Simulation summary

Formula, Symmetry, Case, Theory, Remark, Result, measured
δ-Sb2Te, -, sheared by +4.5% between the [11-20] and [1-100] axes, HSE06+D3(BJ), -, calculated band gap 0.00 eV, -
NbAuGa, "P63/mmc, hexagonal", -, DFT (r2SCAN), -, density 11.93 g/cm³; mean distance to the nearest neighbour 2.683 Å; lattice constant a 4.417 Å; lattice constant c 5.925 Å; mean distance from the Ga site to its 3 nearest neighbours 2.550 Å, -
RhNi2Cu2Al5, "P4mm, tetragonal", -, DFT (r2SCAN), -, density of states within about 0.2 eV of the Fermi level 0.332 states/eV per atom, -
C16H6S6, "C2/c, monoclinic", at 6 GPa, optB88-vdW, -, calculated band gap 0.94 eV, -
C6N6Te3, "P21/m, monoclinic", with the lattice vectors of C6N6Se3, r²SCAN+D3(BJ), -, hole mass (harmonic mean over directions) 0.490 m_e, -
C4H4Cl2HgN2O, "P21/c, monoclinic", at 3 GPa, PET-OMat-S+D3(BJ) (machine-learned potential), -, volume 11.6 Å³ per atom, "C4H4Cl2HgN2O (P21/c) at ambient pressure: volume 13.60 Å³/atom (295 K, diffraction)"
WO3, Pm-3m, at 10 GPa, hybrid DFT (HSE06), doubtful, hole mass (harmonic mean over directions) 1.536 m_e, -
CoIrAgAl3, "I4/mmm, tetragonal", -, PBEsol+DMFT, -, calculated band gap 0.00 eV, -
YWP3, "Cmcm, orthorhombic", -, MS2, doubtful: it includes the strain energy of another functional's geometry, energy of formation -0.28 eV per atom, -
La2Y3ScSe9, "P3m1, trigonal", -, DFT (r2SCAN), -, energy of formation -2.05 eV per atom, -
Ta2O5 (tantala), "P-1, triclinic", with the lattice vectors of V2O5, DD-PBE0+SOC, -, calculated band gap 5.29 eV, Ta2O5 (phase not stated): band gap 4.0 eV (n-type)
Mg3HfTi2Ag6, "Cmmm, orthorhombic", -, DFT-PBEsol, -, net moment 0.18 μB per atom, -
Sr2CPNIBr, "Pm, monoclinic", -, MACE-MPA-0 (machine-learned potential), without LO-TO splitting, top optical phonon 1915 cm⁻¹, -
Ti4NbW3Cu4, "P-1, triclinic", at 5 GPa, DFT-PBEsol, -, volume 14.1 Å³ per atom, -
Mn5Au, P-62m, -, DFT-PBEsol, -, energy of formation 0.14 eV per atom, -
PbSnCdSe3, I4mm, -, PET-OMAD-S (machine-learned potential), -, volume 25.8 Å³ per atom, -
Sn3Si6C, "Imm2, orthorhombic", -, optB86b-vdW, -, density of states within about 0.2 eV of the Fermi level 0.126 states/eV per atom, -
TiNiAl4, "I212121, orthorhombic", -, MEAM (force field), -, volume 15.1 Å³ per atom, -
CaCu2Zn3O6, "P31m, trigonal", -, PBEsol+DMFT, -, largest lasting moment of a d shell in the paramagnet 0.947 μB; largest instantaneous moment of a d shell 0.979 μB, -
In7Pb5, "Pmm2, orthorhombic", ε_biax = +2.25% in the (001) plane, DFT (r2SCAN), -, "density of states within about 0.4 eV of the Fermi level 0.471 states/eV per atom; mean in-plane stress, positive in tension 0.636 GPa", -
CoIr2In3, "P-3m1, trigonal", with the lattice vectors of CoNi2In3, PBEsol+SOC, -, net moment 0.11 μB per atom, -
Hf3Rh4Ni, "P4/mmm, tetragonal", with the lattice vectors of Ti3Rh4Ni, DFT (LDA), -, calculated band gap 0.00 eV, -
Na3LuCl6, "R3, rhombohedral", -, DFT (r2SCAN), -, hole mass (harmonic mean over directions) 1.526 m_e, -
TiMoRu2, "P4/mmm, tetragonal", ε_biax = +0.8% in the (100) plane, DFT (r2SCAN), -, lattice constant c 6.600 Å; density 9.772 g/cm³; mean distance to the nearest neighbour 2.646 Å; shortest distance from Ti to its first shell of neighbours 2.611 Å; longest distance from Ti to its first shell of neighbours 2.611 Å; strain normal to the (100) plane -0.604 %, -
Ir3Pd5, "Cmmm, orthorhombic", -, vdW-DF2, -, energy of formation 0.13 eV per atom, -
CaZnAsI, R-3m, +5.4% shear strain between [1-100] and [0001], rev-vdW-DF2, -, mean electron mass 0.12 electron masses, -
NbAl8, "I4/mmm, tetragonal", -, LDA+SOC, -, volume 15.8 Å³ per atom, -
UIr2Si2, I4/mmm, -, hybrid DFT (HSE06), -, net moment 0.00 μB per atom, -
In2GaAl2As5, "I-4m2, tetragonal", with the lattice vectors of In2GaAl2Sb5, DFT (r2SCAN), -, elastic constant C44 27.81 GPa; Poisson's ratio (Hill average) -0.003; longitudinal speed of sound in a polycrystal 3.678 km/s; transverse speed of sound in a polycrystal 2.605 km/s; elastic Debye temperature 266.0 K, -
TiNiCu4Al2, "Pmmm, orthorhombic", -, DFT-PBEsol, -, energy of formation -0.16 eV per atom, -
Ag3Cu5, "P2/m, monoclinic", ε_biax = -1.5% in the (001) plane, DFT (LDA), "doubtful: the k-mesh, or the interpolation on it, may be too coarse", density of states within about 0.2 eV of the Fermi level 0.294 states/eV per atom, -
MgCd4Zn3S8, P3m1, +1.6% uniaxial strain along [0001], GLLB-SC, -, calculated smallest direct gap 2.446 eV, -